First-principles data

In3P2Sb [I-4m2, tetragonal]
functional: PBEsol
calculated bandgap: 0.00 eV

MgZr2 [C2/m, monoclinic], (10-11) surface, film 8.2 angstroms in thickness
functional: PBEsol
specific surface energy: 1.43 J m⁻²

FeCuAl [P4/nmm, tetragonal]
functional: HSE06
net spin moment: 0.86 Bohr magnetons per atom

VPd3 [Pm-3m]
functional: PBEsol
polycrystalline shear modulus in the Voigt-Reuss-Hill approximation: 97.90 GPa
E_Hill: 254.6 GPa
elastic stiffness coefficient c11: 300.5 GPa
elastic stiffness coefficient c12: 168.5 GPa
elastic stiffness coefficient c44: 127.5 GPa
maximum site-projected spin moment: 1.309 Bohr magnetons
measured: VPd3 (I4/mmm): shear modulus 75.5 GPa (ultrasonic sound velocities at 10 MHz)